Simulation summary

When cesium hexafluorohafnate (Cs2HfF6) [P-3m1] is calculated with DFT-LDA, the mean atomic volume is 17.6 Å³ per atom. As measured, it has a volume of 19.65 Å³/atom (diffraction).
When tetraindium tritelluride (In4Te3) [Pnnm] is calculated with DFT-LDA, the mean atomic volume is 30.1 Å³ per atom. In the lab, In4Te3 (Pnnm) shows a volume of 31.62 Å³/atom (diffraction).
We ran B3LYP on HoAu3 [Pmmn] and found that its mean atomic volume is 20.8 Å³ per atom. In the lab, HoAu3 (Pmmn) shows a volume of 19.13 Å³/atom (diffraction).
We ran r2SCAN meta-GGA on LaCuOS [P4/nmm] and found that its mean atomic volume is 16.9 Å³ per atom. In the lab, it shows a volume of 17.00 Å³/atom (diffraction).
When CsCl-type TmCd is calculated with LAK, the mean atomic volume is 26.2 Å³ per atom. Measurements on TmCd (Pm-3m) find a volume of 24.21 Å³/atom (diffraction).
We ran DFT (PBE) on CsCu2I3 [Cmcm] (remark: it relaxed far from the starting structure) and found that its mean atomic volume is 38.7 Å³ per atom. When it is measured, the volume is 35.30 Å³/atom (diffraction).
When Pb4Ga4GeS12 [P-421c] is calculated with DFT (PBE), the mean atomic volume is 25.1 Å³ per atom. Experiment gives it a volume of 23.43 Å³/atom (293 K, diffraction).
We ran HSE06+D3 on pyrochlore yttrium dititanate and found that its mean atomic volume is 11.3 Å³ per atom. In the lab, Y2Ti2O7 (Fd-3m) shows a volume of 11.70 Å³/atom (293 K, diffraction).
When magnesium tetraboride (MgB4) [Pnma] is calculated with RPBE, the mean atomic volume is 9.1 Å³ per atom. Experimentally, MgB4 (Pnma) has a volume of 9.04 Å³/atom (diffraction).
When tetrapotassium hexaniobate (K4Nb6O17) [Pna21] is calculated with B3LYP, the mean atomic volume is 16.1 Å³ per atom. Experiment gives it a volume of 15.55 Å³/atom (diffraction).
We ran revPBE on RbCaF3 [Pm-3m] and found that its mean atomic volume is 19.3 Å³ per atom. Experimentally, it has a volume of 17.56 Å³/atom (diffraction).
We ran r2SCAN0 on gadolinium scandate (GdScO3) [Pnma] and found that its mean atomic volume is 12.4 Å³ per atom. As measured, GdScO3 (Pnma) has a volume of 12.47 Å³/atom (diffraction).
When La4FeSb2S10 [Pbcm] is calculated with PBE+D3, the mean atomic volume is 21.6 Å³ per atom. When it is measured, the volume is 22.43 Å³/atom (293 K, diffraction).
We ran AM05 on ThOS [P4/nmm] and found that its mean atomic volume is 17.3 Å³ per atom. When ThOS (P4/nmm) is measured, the volume is 17.66 Å³/atom (diffraction).
When K3Nb2AsSe11 [Cc] is calculated with revPBE+D3, the mean atomic volume is 26.1 Å³ per atom. When K3Nb2AsSe11 (Cc) is measured, the volume is 27.76 Å³/atom (diffraction).
When γ-CsPbI3 [Pnma] is calculated with vdW-DF2, the mean atomic volume is 51.9 Å³ per atom. Measurements on it find a volume of 47.46 Å³/atom (295 K, diffraction).
We ran PBE0 on bismite (bismuth oxide) and found that its mean atomic volume is 17.0 Å³ per atom. In the lab, it shows a volume of 16.47 Å³/atom (diffraction).
We ran LAK on orthorhombic calcium zirconate and found that its mean atomic volume is 13.2 Å³ per atom. Measurements on it find a volume of 12.87 Å³/atom (diffraction).
We ran HSE06 hybrid DFT on chalcopyrite cadmium germanium arsenide and found that its mean atomic volume is 25.3 Å³ per atom.
When wurtzite gallium nitride [P63mc] is calculated with BEEF-vdW, the mean atomic volume is 11.9 Å³ per atom. Measurements on GaN (P63mc) find a volume of 11.52 Å³/atom (diffraction).
We ran PBE+D3 on CsYCdSe3 [Cmcm] and found that its mean atomic volume is 30.8 Å³ per atom. In experiments on it, the volume is 30.91 Å³/atom (153 K, diffraction).
We ran DFT (PBEsol) on K2EuGeSe5 [P21/c] and found that its mean atomic volume is 28.2 Å³ per atom. As measured, it has a volume of 29.22 Å³/atom (167 K, diffraction).
We ran vdW-DF-cx on lorandite (TlAsS2) and found that its mean atomic volume is 25.1 Å³ per atom. Experiment gives it a volume of 25.76 Å³/atom (diffraction).
When Tl3VS4 [I-43m] is calculated with r2SCAN meta-GGA, the mean atomic volume is 27.4 Å³ per atom. In experiments on Tl3VS4 (I-43m), the volume is 26.41 Å³/atom (diffraction).
We ran r2SCAN-L on GaCl3 [C2/m] and found that its mean atomic volume is 29.7 Å³ per atom. Measurements on it find a volume of 29.31 Å³/atom (diffraction).
We ran r2SCAN meta-GGA on potassium peroxide (K2O2) [Cmce] and found that its mean atomic volume is 18.8 Å³ per atom. As measured, it has a volume of 19.10 Å³/atom (diffraction).
We ran r2SCAN+rVV10 on NaYbS2 [R-3m] and found that its mean atomic volume is 21.6 Å³ per atom. When it is measured, the volume is 21.68 Å³/atom (293 K, diffraction).
When NaInO2 [R-3m] is calculated with vdW-DF2, the mean atomic volume is 13.4 Å³ per atom.
We ran AM05 on Li2CdGeS4 [Pmn21] and found that its mean atomic volume is 21.3 Å³ per atom. When Li2CdGeS4 (Pmn21) is measured, the volume is 21.10 Å³/atom (296 K, diffraction).
When niobium pentabromide (NbBr5) [P-1] is calculated with BLYP (remark: it relaxed far from the starting structure), the mean atomic volume is 149.2 Å³ per atom. In the lab, it shows a volume of 30.28 Å³/atom (215 K, diffraction).
When manganese germanium diphosphide chalcopyrite is calculated with r2SCAN meta-GGA, the mean atomic volume is 20.6 Å³ per atom.
We ran rVV10 on α-Sm [R-3m] and found that its mean atomic volume is 34.0 Å³ per atom. As measured, it has a volume of 33.12 Å³/atom (diffraction).